Calculated properties

Crystal	Symmetry	Case	Functional	Remark	Result	measured
In₃Sn	Cmmm	+1.5% biaxial strain parallel to (010)	PET-OMAD-S (machine-learned potential)	doubtful: it relaxed to a cell whose proportions differ from the given one's by over 8%	average volume per atom 25.8 Å3/atom	-
spinel MnIn₂O₄	-	-	PET-OMat-S (machine-learned potential)	without LO-TO splitting	ω_max(Γ) 552 cm^-1	-
Th₂BiN₂	I4/mmm	at 1 GPa	DFT-r2SCAN	without LO-TO splitting	ω_max(Γ) 552 cm^-1	-
FePt₂Ni	Cmmm	+2% biaxial strain in (001), no Poisson relaxation	DFT-PBEsol	-	magnetic moment 0.00 Bohr magnetons per atom	-
orthorhombic ZnSb	Pbca	uniaxially strained by -1% along [100]	MACE-MPA-0+D3(BJ) (machine-learned potential)	without LO-TO splitting	ω_max(Γ) 199 cm^-1	unstrained ZnSb (orthorhombic, Pbca): highest zone-centre phonon 195 cm⁻¹ (single crystal, infrared reflectivity)
TaMo₃S₅Se₃	Pm	uniaxially strained by -1.5% along [001]	GFN1-xTB (tight binding)	-	average volume per atom 17.9 Å3/atom	-
cubic BaTiO3	Pm-3m	-	PBEsol0	-	computed minimum vertical band gap 3.884 eV	band gap 3.41 eV (thermal gap from high-temperature equilibrium conductivity (above 600 C), conductivity minimum vs PO2)
SnSi₅Ge₆	Pmm2	uniaxially strained by +0.75% along [010]	DFT-PBEsol	-	total energy per atom referenced to zero strain 0.521 meV/atom; tension-positive uniaxial stress 0.995 GPa	-
TiWTe₈	P422	-	MACE-MPA-0 (machine-learned potential)	-	average volume per atom 29.1 Å3/atom	-
RbNbO₃	Amm2	lattice fixed to that of KNbO₃	GW (G₀W₀@PBEsol)	-	computed minimum vertical band gap 4.187 eV	-
WTiO₄	I4̄m2	-	SCAN	doubtful: it includes the strain energy of another functional's geometry	ΔE_f -2.57 eV/atom	-
NaGe₂	P3̄m1	lattice fixed to that of SrGe₂	DFT-PBEsol	-	electronic DOS in a window of about ±0.2 eV centered on the Fermi energy 0.469 states/eV per atom; average Fermi velocity 5.069 10⁵ m/s	-
Sc₄AlInN₆	Pm	-	DFT (LDA)	-	computed minimum vertical band gap 0.769 eV	-
Ga₃P₂As	P3m1	+1.6% biaxial strain parallel to (0001)	DFT-PBEsol	-	average volume per atom 21.4 Å3/atom	-
GaLuO₃	R3̄	-	SevenNet-0 (machine-learned potential)	-	average volume per atom 11.8 Å3/atom	-
WOS	Cmmm	uniaxially strained by +1% along [100]	DFT-PBE	-	average volume per atom 14.6 Å3/atom	-